Computed values

Formula  Symmetry  Functional  ΔEf [eV/atom]  experiment
trigonal InSn5Sb6  P3m1  r²SCAN+rVV10  -0.02  -
cubic Ba2HgGe  Fm-3m  r²SCAN+rVV10  -0.66  -
rhombohedral ScSbSe3  R3m  r²SCAN+rVV10  -1.09  -
LiMg2InSb4  Pc  DFT-r2SCAN  -0.33  -
Sr3Ag10S2F4  I4/mmm  DFT-r2SCAN  -1.61  -
tetragonal WGe2  I4/mmm  DFT-r2SCAN  0.13  -
LiSrAsO4  P63  DFT-r2SCAN  -2.33  -
orthorhombic GaI  Cmcm  r²SCAN+rVV10  -0.29  -
MgNb2O6  Pbcn  DFT-HSE06  -2.83  formation enthalpy -2.966 eV/atom (powder, DSC heat of reaction of MgO with Nb2O5)
orthorhombic Pb2FeOsO6  Imma  DFT-HSE06  -1.09  -
hexagonal Ga2S3  P6_1  DFT-r2SCAN  -0.81  Ga2S3 (Cc): formation enthalpy -516 kJ/mol (298 K, thermochemical tables)
hexagonal V2Os7C  P6_3/mmc  DFT-r2SCAN  -0.18  -
orthorhombic BaZn2O3  Immm  DFT-HSE06  -1.88  -
trigonal Ca2LuS3  P-3m1  DFT-r2SCAN  -2.32  -
tetragonal TlLa2VMo2O12  P4/nbm  DFT-r2SCAN  -2.67  -
trigonal MgSi9C9  P3m1  DFT-PBEsol  -0.23  -
hexagonal ScZrVB6  P-6m2  DFT-r2SCAN  -0.90  -
NiPd3O8  C2/m  DFT-r2SCAN  -0.52  -
rhombohedral In2SnTa2O6  R-3  r²SCAN+rVV10  -2.13  -
rhombohedral KYMg2S4  R-3m  DFT-HSE06  -1.80  -
triclinic HgBe4I10  P1  DFT-r2SCAN  -0.59  -
monoclinic Al3Si9O3N13  Pm  DFT-r2SCAN  -1.63  -
orthorhombic MgCoRhS4  Imma  DFT-r2SCAN  -0.83  -
orthorhombic Ge3SiO8  Cmmm  DFT-PBEsol  -1.99  -
orthorhombic ThGe  Cmcm  DFT-r2SCAN  -0.80  -
trigonal K2Al4GeSiAs2  P3m1  r²SCAN+rVV10  -0.40  -
stibioclaudetite (SbAsO3)  -  r²SCAN+D4  -1.38  -
rhombohedral Ca2Pt3O8  R-3m  DFT-r2SCAN  -1.54  -
tetragonal MgAu2O4  I4_1/a  DFT-r2SCAN  -0.97  -
CdZnO2  P3m1  DFT-r2SCAN  -1.34  -
hexagonal TaTe  P-6m2  DFT-r2SCAN  0.19  -
trigonal W2Se3S  P3m1  r²SCAN+rVV10  -0.68  -